Simulation summary

| Crystal | Space group | Case | Theory | Remark | Result | expt. |
|---|---|---|---|---|---|---|
| monoclinic PAs3Te6 | P21/m, #11 | - | hybrid DFT (HSE06) | doubtful | calculated direct gap E_g,dir 0.487 eV | - |
| cooperite (platinum(II) sulfide) | - | (001) plane strained biaxially by +1.5% | DFT-PBEsol | - | calculated direct gap E_g,dir 0.550 eV | unstrained PtS (P42/mmc): optical gap 0.8 eV (298 K) |
| tetragonal In2NaAgTe4 | I-42m, #121 | in the AgCuIn2Te4 lattice | M06-HF | - | calculated direct gap E_g,dir 5.978 eV; median of the energy distribution of optical transitions 10.11 eV | - |
| CdI2-type hafnium disulfide | - | -2% strain applied along the [0001] axis | HSE06+D3 | - | calculated direct gap E_g,dir 2.839 eV; hole effective mass (harmonic mean over directions) 0.767 m_0; energy difference ΔE with respect to the unstrained lattice 1.039 meV per atom; uniaxial normal stress (compression negative) -0.568 GPa | - |
| rhombohedral hafnium diselenide | R-3m, #166 | - | DFT (r2SCAN) | - | calculated direct gap E_g,dir 1.743 eV | HfSe2 (1T, P-3m1): smallest direct gap 2.02 eV (reflectivity) |
| monoclinic ordered Sr0.5Ca0.5O2 | C2/m, #12 | - | B1WC | - | calculated direct gap E_g,dir 4.030 eV | - |
| cubic IrCo3Ti4P4 | P-43m, #215 | in the Ti4Co3IrAs4 lattice | TASK | - | calculated direct gap E_g,dir 1.199 eV | - |
| orthorhombic lead(II) sulfide | Amm2, #38 | (001) plane strained biaxially by +1.5% | sX-LDA | - | calculated direct gap E_g,dir 0.825 eV | unstrained PbS (rocksalt, Fm-3m): smallest direct gap 0.41 eV (300 K) |
| Sc3InO6 | R3 | - | evGW0@r2SCAN | - | calculated direct gap E_g,dir 5.984 eV; median of the energy distribution of optical transitions 9.851 eV | - |
| rhombohedral La2MgGeO6 | R-3, #148 | - | DD-PBE0 | - | calculated direct gap E_g,dir 6.637 eV | - |
| La3Cu3Sb4 | I-43d | +0.75% biaxial strain in the (110) plane | hybrid DFT (HSE06) | - | calculated direct gap E_g,dir 0.540 eV; median of the energy distribution of optical transitions 2.605 eV | - |
| triclinic selenium dioxide | P1, #1 | - | HSE06+D3(BJ) | - | calculated direct gap E_g,dir 4.799 eV | - |
| Cd5S4Se | R3m | +1% biaxial strain in the (0001) plane, other dimensions held | DFT (LDA) | - | calculated direct gap E_g,dir 0.418 eV | - |
| tetragonal AlAgSiTe4 | I-4, #82 | +1.6% strain applied along the [001] axis | hybrid DFT (HSE06) | - | calculated direct gap E_g,dir 2.441 eV; hole effective mass (harmonic mean over directions) 0.335 m_0; energy difference ΔE with respect to the unstrained lattice 0.701 meV per atom; uniaxial normal stress (compression negative) 0.462 GPa | - |
| Na4HF3 | Pm-3m | - | evGW0@PBEsol | - | calculated direct gap E_g,dir 9.545 eV | - |
| triclinic Au3ScO6 | P-1, #2 | - | DFT-PBEsol | - | calculated direct gap E_g,dir 1.035 eV | - |